DFT results

Q: What does hybrid DFT (HSE06) give for an ultrathin sheet of rhombohedral GeSb2Se4 (R3m, rhombohedral) (1L) (remark: doubtful)?
A: The ionisation energy is 5.1 eV.

Task: estimate the DFT-PBE result for the cubic ordered Sn0.5Ge0.5 (110) surface (F-43m, cubic) (d_slab = 6.6 Å, hydrogen termination).
Answer: ionisation energy 4.7 eV

Task: estimate the DFT (LDA) result for the (010) surface of MgLa2TiO6 (P21/c) (5.7 Å film).
Answer: ionisation energy 5.5 eV

Task: estimate the DFT-PBEsol result for the (11-20) surface of InGaAlSb3 (P3m1) (8.9 Å film).
Answer: ionisation energy 4.7 eV

Q: What does DFT (LDA) give for the monoclinic AsIr2S2Sb (001) surface (P2_1, monoclinic) (5.9 Å thick film)?
A: The ionisation energy is 5.1 eV.

Q: What does PBE0@PBE give for an ultrathin sheet of epsilon-molybdenum(VI) oxide (2 monolayers)?
A: The ionisation energy is 10.0 eV.
In experiments on MoO3 (Pnma), the ionisation energy is 9.5 eV.

Task: estimate the HSE06@PBE result for a sheet of AlNbAs2Br2 (Pm) (2 layers) (remark: doubtful).
Answer: ionisation energy 5.5 eV

Q: What does HSE06@PBE give for the monoclinic AsGaInP (010) surface (Pm, monoclinic) (14.2 Å thick film)?
A: The ionisation energy is 5.4 eV.

Task: estimate the HSE06@PBE result for the (11-20) face of rhombohedral cesium hexafluoroantimonate (CsSbF6) (R-3, rhombohedral) (12.2 Å thick film).
Answer: ionisation energy 11.3 eV

Task: estimate the HSE06@PBE result for the (10-10) surface of wurtzite AlP (P63mc) (10.0 Å film).
Answer: ionisation energy 6.2 eV

Q: What does hybrid DFT (HSE06) give for a neutral tellurium antisite on the gallium site (Te_Ga) (site 2 of 3) in a sheet of gallium(II) telluride (GaTe) (supercell size: 36 atoms) (remark: doubtful)?
A: The ionisation energy is 5.1 eV.

Task: estimate the DFT-PBE result for an ultrathin sheet of Cr2Se6SiSn (remark: doubtful).
Answer: ionisation energy 5.6 eV

Task: estimate the hybrid DFT (HSE06) result for the orthorhombic ordered Hf0.5Ti0.5O2 (010) surface (P2_12_12, orthorhombic) (10.1 Å thick film).
Answer: ionisation energy 7.8 eV

Q: What does DFT (r2SCAN) give for the (110) surface of half-Heusler ScNiSb (F-43m) (14.9 Å film)?
A: The ionisation energy is 3.9 eV.

Q: What does r2SCAN+rVV10 give for an ultrathin sheet of α-germanium monosulfide (1L)?
A: The ionisation energy is 5.2 eV.
Experiment gives GeS (orthorhombic layered, Pnma) an ionisation energy of 5.74 eV (XPS).

Q: What does DFT (LDA) give for an ultrathin sheet of orthorhombic antimony triselenide (Sb2Se3) (Pnma, orthorhombic) (1L)?
A: The ionisation energy is 5.3 eV.
In the lab, Sb2Se3 (orthorhombic, Pbnm setting, Pnma) shows an ionisation energy of 5.13 eV ((100) face, XPS valence band edge and secondary electron cut-off).

Q: What does DFT-PBE give for the trigonal Cd2MgSeTe2 (11-20) surface (P3m1, trigonal) (6.8 Å thick film)?
A: The ionisation energy is 5.5 eV.

Q: What does DFT-PBE give for the alpha-LiFeO2-type lithium indium oxide (100) surface (8.7 Å thick film)?
A: The ionisation energy is 5.6 eV.

Q: What does HSE06@PBE give for an ultrathin sheet of rhombohedral bismuth(III) selenide (1L)?
A: The ionisation energy is 6.3 eV.

Task: estimate the DFT (LDA) result for a sheet of W4SSe7 (Cm) (1 layer) (remark: doubtful).
Answer: ionisation energy 5.5 eV

Task: estimate the DFT-PBE result for the cristobalite-type germania (001) surface (P4_12_12, tetragonal) (9.1 Å thick film).
Answer: ionisation energy 8.1 eV

Task: estimate the DFT (LDA) result for the orthorhombic ordered Hg0.8Zn0.2Te (100) surface (Imm2, orthorhombic) (4.5 Å thick film).
Answer: ionisation energy 5.2 eV

Task: estimate the DFT (r2SCAN) result for an ultrathin sheet of germanium monotelluride (GeTe).
Answer: ionisation energy 4.3 eV

Task: estimate the DFT-PBE result for the monoclinic ordered GaAs0.8Sb0.2 (010) surface (Cm, monoclinic) (4.1 Å thick film).
Answer: ionisation energy 5.2 eV